* RhCu2Ga in P4/mmm: r²SCAN a 3.598 Å, ρ 9.836 g/cm3, average distance from each atom to its closest neighbor 2.544 Å, minimum distance from Cu to its nearest neighbors 2.544 Å, maximum distance from Cu to its first-shell neighbors 2.656 Å
* Pb3Sn3Se2Te4 in C2/m: r²SCAN a 19.61 Å, lattice parameter b 4.472 Å, cell length c 9.011 Å, ρ 7.127 g/cm3, average distance from each atom to its closest neighbor 3.083 Å, conventional unit-cell parameter β 103.9 deg
* BaRu in P63/mmc: r²SCAN (remark: doubtful: two programs disagree under PBEsol) a 5.412 Å
* AlB3P4 in Cm, -0.8% biaxial strain in the (010) plane: r²SCAN a 11.13 Å, lattice parameter b 3.356 Å, cell length c 5.873 Å, ρ 2.813 g/cm3, average distance from each atom to its closest neighbor 2.002 Å, minimum distance from P to its nearest neighbors 1.929 Å
* iron thiochromite in C2/m: r²SCAN a 11.66 Å, lattice parameter b 3.167 Å, cell length c 5.697 Å, ρ 5.040 g/cm3, average distance from each atom to its closest neighbor 2.239 Å, conventional unit-cell parameter β 115.6 deg [experiment: a = 12.84, b = 3.44, c = 5.94 Å (X-ray diffraction, on the paper's own axes), density = 4.19 g/cm³ (Cr3S4 type)]
* HfRuCoAl in F-43m: GGA-PBEsol a 6.087 Å, ρ 10.76 g/cm3, average distance from each atom to its closest neighbor 2.636 Å
* PtAgZn6 in P-6m2: GGA-PBEsol a 5.438 Å, cell length c 4.405 Å, ρ 10.23 g/cm3, average distance from each atom to its closest neighbor 2.703 Å
* IrPt2 in I4/mmm: r²SCAN a 2.766 Å, cell length c 11.72 Å, ρ 21.58 g/cm3, average distance from each atom to its closest neighbor 2.734 Å
* BeAg2SiSe4 in I-4: r²SCAN a 5.907 Å, cell length c 10.24 Å, ρ 5.285 g/cm3, average distance from each atom to its closest neighbor 2.354 Å, mean bond length at the Ag site for 4-fold coordination 2.660 Å
* SnGe in P3m1: GGA-PBEsol a 4.310 Å, cell length c 14.20 Å, ρ 5.563 g/cm3, average distance from each atom to its closest neighbor 2.602 Å
* Rh in P63/mmc: r²SCAN a 2.688 Å, cell length c 8.783 Å, ρ 12.44 g/cm3, average distance from each atom to its closest neighbor 2.688 Å, minimum distance from Rh to its nearest neighbors 2.688 Å, maximum distance from Rh to its first-shell neighbors 2.689 Å [experiment: Rh (Fm-3m): density = 12.41 g/cm³ (at STP)]
* MnNi3Ga2 in P-3m1, -1.5% biaxial strain in the (0001) plane: r²SCAN a 4.008 Å, cell length c 5.077 Å, ρ 8.711 g/cm3, average distance from each atom to its closest neighbor 2.433 Å, minimum distance from Ni to its nearest neighbors 2.398 Å, maximum distance from Ni to its first-shell neighbors 3.009 Å
* elemental ruthenium in R-3m: r²SCAN a 2.701 Å, cell length c 19.27 Å, ρ 12.41 g/cm3, average distance from each atom to its closest neighbor 2.623 Å [experiment: Ru (P63/mmc): density = 12.45 g/cm³ (wrought metal)]
* La2Ge2Se in R-3m: r²SCAN a 4.355 Å, cell length c 23.81 Å, ρ 6.393 g/cm3, average distance from each atom to its closest neighbor 2.900 Å, minimum distance from La to its nearest neighbors 3.147 Å, maximum distance from La to its first-shell neighbors 3.349 Å
* SnHfSiGeO7 in P1, -3.6% uniaxial strain along [001]: r²SCAN a 4.817 Å, lattice parameter b 5.594 Å, cell length c 5.427 Å, ρ 5.978 g/cm3, average distance from each atom to its closest neighbor 1.762 Å, minimum distance from O to its nearest neighbors 1.629 Å
* zirconium monotelluride in P4/nmm: r²SCAN a 3.794 Å, cell length c 7.317 Å, ρ 6.901 g/cm3, average distance from each atom to its closest neighbor 2.956 Å, mean bond length at the Te site for 6-fold coordination 3.110 Å
* YZrZnCd in I4/mmm: r²SCAN a 4.986 Å, cell length c 14.21 Å, ρ 6.733 g/cm3, average distance from each atom to its closest neighbor 3.010 Å
* Hf2Ta3VC6 in P3m1: r²SCAN a 3.172 Å, cell length c 15.39 Å, ρ 12.66 g/cm3, average distance from each atom to its closest neighbor 2.218 Å
* In2B3As2Sb3 in Imm2: r²SCAN a 3.853 Å, lattice parameter b 3.908 Å, cell length c 29.24 Å, ρ 5.861 g/cm3, average distance from each atom to its closest neighbor 2.352 Å
* TaVTi4Ga2 in I4/mmm, +1% biaxial strain in the (001) plane: r²SCAN a 6.040 Å, cell length c 7.065 Å, ρ 7.252 g/cm3, average distance from each atom to its closest neighbor 2.771 Å, minimum distance from Ga to its nearest neighbors 2.771 Å, maximum distance from Ga to its first-shell neighbors 3.020 Å
* anti-CdCl2-type yttrium hypocarbide: r²SCAN a 3.617 Å, cell length c 18.40 Å, ρ 4.537 g/cm3, average distance from each atom to its closest neighbor 2.485 Å [experiment: a = 3.617, c = 17.96 Å (anti-CdCl2 type)]
* V2Ru3Zn in P4/mmm, -0.8% uniaxial strain along [001]: r²SCAN a 2.998 Å, cell length c 8.891 Å, ρ 9.779 g/cm3, average distance from each atom to its closest neighbor 2.542 Å, minimum distance from Zn to its nearest neighbors 2.640 Å, maximum distance from Zn to its first-shell neighbors 2.998 Å
* cadmium(II) telluride, +0.5% uniaxial strain along [111]: r²SCAN a 6.563 Å, ρ 5.640 g/cm3, average distance from each atom to its closest neighbor 2.841 Å, minimum distance from Cd to its nearest neighbors 2.841 Å, maximum distance from Cd to its first-shell neighbors 2.844 Å, mean strain normal to the load axis -0.146 % [experiment: unstrained CdTe (F-43m): density = 5.86 g/cm³ (300 K); unstrained CdTe (cubic, F-43m): a = 6.477 Å]
* Ba3In2As3P in C2: HSE a 14.33 Å, lattice parameter b 11.10 Å, cell length c 7.221 Å, ρ 5.188 g/cm3, average distance from each atom to its closest neighbor 2.826 Å, conventional unit-cell parameter β 90.16 deg
* BaSe3 in Cmcm: r²SCAN a 8.448 Å, lattice parameter b 10.81 Å, cell length c 6.010 Å, ρ 4.527 g/cm3, average distance from each atom to its closest neighbor 2.596 Å, mean bond length at the Ba site for 10-fold coordination 3.443 Å [experiment: BaSe3 (BaS3 type, P-421m): density = 5.52 g/cm³ (X-ray powder diffraction)]
* LaAu2Ge2 in I4/mmm: r²SCAN a 4.465 Å, cell length c 10.51 Å, ρ 10.75 g/cm3, average distance from each atom to its closest neighbor 2.718 Å [experiment: a = 4.422, c = 10.45 Å (ThCr2Si2-type tetragonal, 300 K, powder XRD)]
* YScSbAsO8 in I-4m2: r²SCAN a 6.949 Å, cell length c 6.482 Å, ρ 4.865 g/cm3, average distance from each atom to its closest neighbor 1.848 Å
* Ga3P2Sb in I-4m2: r²SCAN a 4.014 Å, cell length c 17.03 Å, ρ 4.755 g/cm3, average distance from each atom to its closest neighbor 2.430 Å, minimum distance from Sb to its nearest neighbors 2.585 Å, maximum distance from Sb to its first-shell neighbors 2.585 Å
* HfSnPt2Se8 in P2/m, +1.2% uniaxial strain along [100]: r2SCAN+D3(BJ) a 6.462 Å, lattice parameter b 3.751 Å, cell length c 11.78 Å, ρ 7.673 g/cm3, average distance from each atom to its closest neighbor 2.559 Å, minimum distance from Se to its nearest neighbors 2.517 Å
* Sc2InAlN4 in R3m, +1.5% biaxial strain in the (0001) plane: r²SCAN a 3.192 Å, cell length c 30.55 Å, ρ 5.317 g/cm3, average distance from each atom to its closest neighbor 2.215 Å, minimum distance from N to its nearest neighbors 2.140 Å, maximum distance from N to its first-shell neighbors 2.332 Å
* Ba2Cu2STeSe in Cm, -1% biaxial strain in the (001) plane: HSE a 12.54 Å, lattice parameter b 4.254 Å, cell length c 7.957 Å, ρ 5.821 g/cm3, average distance from each atom to its closest neighbor 2.628 Å, minimum distance from Ba to its nearest neighbors 3.000 Å
* calcite-type magnesium carbonate, -4.5% uniaxial strain along [1-100]: r²SCAN a 4.494 Å, cell length c 15.11 Å, ρ 3.093 g/cm3, average distance from each atom to its closest neighbor 1.439 Å, minimum distance from Mg to its nearest neighbors 2.051 Å, maximum distance from Mg to its first-shell neighbors 2.110 Å [experiment: unstrained MgCO3 (hexagonal, R-3c): density = 2.96 g/cm³ (293 K); unstrained MgCO3 (magnesite, R-3c): a = 4.633, c = 15.016 Å]